Simulation summary

At the r2SCAN+U level, Mg6NiCoO8 in P4/mmm shows a bulk modulus of 176 GPa.
At the r2SCAN level, Hf3Ti2In4 in C2/m shows a bulk modulus of 103 GPa.
At the r2SCAN level, Y2Ir4CuGe3 in P-4m2 shows a bulk modulus of 175 GPa.
According to r2SCAN, Hf4AuC2Sb in P-6m2 has a bulk modulus of 160 GPa.
According to r2SCAN, Y2Au2Zn3 in C2/m has a bulk modulus of 95 GPa.
According to r2SCAN, BaMg2Ag4 in I4/mmm has a bulk modulus of 52 GPa.
At the r2SCAN level, RuGa2Al6 in P-62m shows a bulk modulus of 100 GPa.
At the r2SCAN level, Tb3Tl5 in Cmcm shows a bulk modulus of 62 GPa.
At the r2SCAN+rVV10 level, C16H12CoN2O4 in Cc shows a bulk modulus of 19 GPa.
At the r2SCAN level, Mg2Pd4GaSn in R-3m shows a bulk modulus of 129 GPa.
According to r2SCAN+rVV10, Bi2Sb2S3 in R-3m has a bulk modulus of 36 GPa.
At the r2SCAN+rVV10 level, SnSiS3 in P21/c shows a bulk modulus of 20 GPa.
According to r2SCAN, BaRhAl in Pnma has a bulk modulus of 31 GPa.
According to r2SCAN, Sb2O3 in Pccn has a bulk modulus of 24 GPa. Experiment gives it a bulk modulus of 40 GPa (orthorhombic beta (valentinite), powder, 300 K, synchrotron XRD in diamond anvil cell).
At the r2SCAN level, V6RhPt in Pm-3 shows a bulk modulus of 235 GPa.
At the r2SCAN level, Na5Zr2F13 in C2/m shows a bulk modulus of 51 GPa.
According to r2SCAN, K4P4O12·2H2O in P-1 has a bulk modulus of 26 GPa.
At the r2SCAN level, ZrPt5Sb in P4/mmm shows a bulk modulus of 192 GPa.
According to r2SCAN, Ca2LaAg9 in R-3m has a bulk modulus of 72 GPa.
At the r2SCAN level, BaPd3S4 in Pm-3n shows a bulk modulus of 92 GPa.
At the r2SCAN level, Y2MoO6 in P42/mnm shows a bulk modulus of 172 GPa.
According to r2SCAN, HfPtAl5 in P4/mmm has a bulk modulus of 125 GPa.
According to r2SCAN, WNi6Pd in P4/mmm has a bulk modulus of 228 GPa.
According to r2SCAN+rVV10, Hf2ZrSe6 in C2/m has a bulk modulus of 33 GPa.
According to r2SCAN, TiNbP in Pnma has a bulk modulus of 183 GPa.
At the r2SCAN+rVV10 level, C10H12O4 in P-1 shows a bulk modulus of 14 GPa.
At the r2SCAN level, HfZn2Sn in P4/mmm shows a bulk modulus of 106 GPa.
According to r2SCAN, NdAsS in Pnma has a bulk modulus of 83 GPa.
At the r2SCAN+rVV10 level, ZrGeTeSe3 in Cmc21 shows a bulk modulus of 29 GPa.
According to r2SCAN, ScHf4Zr3 in Pmm2 has a bulk modulus of 98 GPa.
According to r2SCAN, Ag2CrO4 in Pnma has a bulk modulus of 66 GPa. Experiment gives it a bulk modulus of 52 GPa (powder, 295 K, X-ray diffraction in a diamond-anvil cell to 3.5 GPa).
At the r2SCAN+rVV10 level, C13H10Br2FNO in P-1 shows a bulk modulus of 12 GPa.